DFT results

## Cu₂Ti₃Zn in P4/mmm, lattice fixed to that of Sc₃Cu₂Zn
r2SCAN+SOC results
magnetization M: 0.5 μ_B/atom

## Ba2FeAuN in P4/mmm
PBEsol+SOC results
magnetization M: 0.2 μ_B/atom

## La2Cr2O3Se2 in I4/mmm
r2SCAN+SOC results
remark: not the ground state
magnetization M: 0.9 μ_B/atom

## Co4In3Ge in Pmmm
DFT-PBEsol results
magnetization M: 0.2 μ_B/atom

## LaEuPo2 in P4/mmm, +0.75% shear strain between [001] and [100]
DFT-PBEsol results
magnetization M: 1.8 μ_B/atom

## O₆RuSr₂Tl in Fm3̄m
DFT-HSE06 results
remark: not the ground state
magnetization M: 0.3 μ_B/atom

## MnSi₄ in I4/mmm
v2-sregTM results
magnetization M: 0.2 μ_B/atom

## ReS₃SeV in P3m1, lattice fixed to that of WReS₃Se
r2SCAN+D3(BJ)+SOC results
magnetization M: 0.3 μ_B/atom

## MoTeS4 in P2/m, +3% biaxial strain in the (100) plane, other dimensions held
DFT-HSE06 results
magnetization M: 0.3 μ_B/atom

## TiAl3-type Pt₃V
DFT-HSE06 results
magnetization M: 0.3 μ_B/atom
measured: saturation moment per atom 0.025 μB (4.2 K, high-field magnetization to 150 kOe)

## MnGe in P6/mmm
DFT-PBEsol results
magnetization M: 0.9 μ_B/atom
measured: MnGe (B20, P213): saturation moment per atom 0.95 μB (in a saturating field, 5 K, approximate; field-induced technical saturation above about 13 T, helimagnet, magnetization curves)

## CoF₆Pt in R3̄, pressurized to 3 GPa
r2SCAN+rVV10 results
magnetization M: 0.4 μ_B/atom

## Fe₆GeZn in P4/mmm, biaxially strained by -1.6% in the (001) plane
PBEsol+SOC results
magnetization M: 1.7 μ_B/atom

## S₂Se₂VW in P3m1
PBEsol+SOC results
magnetization M: 0.1 μ_B/atom

## KMnTe₂ in I4̄m2
DFT-PBEsol results
magnetization M: 1.0 μ_B/atom

## BaNiO₆RhSr in F4̄3m
PBEsol+SOC results
remark: doubtful: the run may have ended in a false, metastable or unconverged electronic or spin state
magnetization M: 0.0 μ_B/atom

## CoCsO₂ in P4/nmm
HISS results
remark: not the ground state
magnetization M: 1.0 μ_B/atom

## Ni₃SiZn₃ in R3̄m, lattice fixed to that of Ni₃Zn₃Ga
r2SCAN+rVV10 results
magnetization M: 0.0 μ_B/atom

## MgNiO2 in P4/mmm
SOGGA results
magnetization M: 0.0 μ_B/atom

## PdMn7 in Fm-3m
DFT-PBEsol results
remark: doubtful: the cells may be in different spin or electronic states, so their differences needn't come from the stated change
magnetization M: 0.1 μ_B/atom

## Cr₃Sb₈W in P422
PBEsol+SOC results
magnetization M: 0.7 μ_B/atom

## AgNi₃ in Pm3̄m, lattice fixed to that of Ni₃In
DFT-PBEsol results
magnetization M: 0.4 μ_B/atom

## AlFePtTi in I4̄m2
DFT-PBEsol results
magnetization M: 0.2 μ_B/atom

## CoGaNi₂ in P4/mmm
PBEsol+SOC results
magnetization M: 0.5 μ_B/atom

## CdMnCr4Se8 in F-43m
DFT-HSE06 results
magnetization M: 1.2 μ_B/atom

## AlFeNiTi in F4̄3m, biaxially strained by +1.5% in the (001) plane
DFT-PBEsol results
magnetization M: 0.0 μ_B/atom

## full-Heusler AlCo₂Mn
DFT-PBEsol results
magnetization M: 1.0 μ_B/atom
measured: saturation moment per atom 1.01 μB (bulk)

## EuGe₃Pd in I4mm, lattice fixed to that of EuNiGe₃
DFT-PBEsol results
magnetization M: 1.3 μ_B/atom

## CuNiPt₁₀ in Imm2
optPBE-vdW results
magnetization M: 0.0 μ_B/atom

## ordered VS₁.₅Se₀.₅ in Pm
rVV10 results
magnetization M: 0.3 μ_B/atom

## NiSbO2 in C2221, +1% uniaxial strain along [100]
DFT-r2SCAN results
magnetization M: 0.3 μ_B/atom

## GaNi₂Pd in P4/mmm
HSE03 results
remark: doubtful: it relaxed to a cell whose proportions differ from the given one's by over 8%
magnetization M: 0.3 μ_B/atom